Rb2KAu3As2 (R-3m), at 2 gigapascals by DFT-r2SCAN -> volume 27.8 Å³ per atom
akimotoite (MgSiO3) (R-3), -0.75% uniaxial strain along [1-100] by DFT-PBEsol -> volume 8.8 Å³ per atom [experiment: unstrained MgSiO3 (R-3): volume 8.75 Å³/atom (diffraction)]
YRu2Si2 (Fmmm) by DFT-r2SCAN -> volume 16.5 Å³ per atom
CdCuSb2 (Amm2) by PET-OMat-S (machine-learned potential) -> volume 26.1 Å³ per atom
SrSnTe2 (R-3m) by mBEEF -> volume 35.7 Å³ per atom
LaY3Ag2 (P4/mmm) by DFT-PBEsol -> volume 26.3 Å³ per atom
Hf5ZrGa3N3 (Cm) by DFT-PBEsol -> volume 15.3 Å³ per atom
WMoSe4 (R3m) by DFT (LDA) -> volume 19.6 Å³ per atom
CsCl-type YZn, at 1 gigapascals by DFT-r2SCAN -> volume 22.2 Å³ per atom [experiment: YZn (Pm-3m) at ambient pressure: volume 22.56 Å³/atom (diffraction)]
Ca4NSbTe (Cmcm) by DFT-PBEsol -> volume 25.3 Å³ per atom
MgBePH (P3m1) by DFT-r2SCAN -> volume 12.1 Å³ per atom
Hf2TiGeO8 (Cmm2) by PET-OMat-S (machine-learned potential) -> volume 11.5 Å³ per atom
InAlBSb3 (Pmn21) by DFT-r2SCAN -> volume 27.0 Å³ per atom
InAlSb2 (P-4m2), +2% biaxial strain in the (001) plane by DFT-PBEsol -> volume 32.2 Å³ per atom
Zr6CSb (R-3) by r²SCAN+rVV10 -> volume 20.9 Å³ per atom
In3Al2Sb2As3 (R3m) by DFT-HSE06 -> volume 28.7 Å³ per atom
Ta2Al3Pb (Fmmm) by DFT-r2SCAN -> volume 22.2 Å³ per atom
Ba3Sn2O7 (Cmmm) by DFT-PBEsol -> volume 15.6 Å³ per atom
ZrVZn (P4/nmm), at 2.5 gigapascals by SG4 -> volume 16.1 Å³ per atom
NbO-type tungsten mononitride, ε_biax = -2% in the (001) plane by DFT-PBEsol -> volume 11.0 Å³ per atom [experiment: unstrained WN (P-6m2): volume 10.23 Å³/atom (diffraction)]
Na2CdSiS2Se2 (Fmm2) by DFT-PBEsol -> volume 25.7 Å³ per atom
AlBiSe (P21/m) by HSE06+D3(BJ) -> volume 27.5 Å³ per atom
Ag4SnSb (P4/mmm) by PET-OMat-S (machine-learned potential) -> volume 20.7 Å³ per atom
InGa3AsN3 (Pm) by PET-OMAD-S (machine-learned potential) -> volume 14.7 Å³ per atom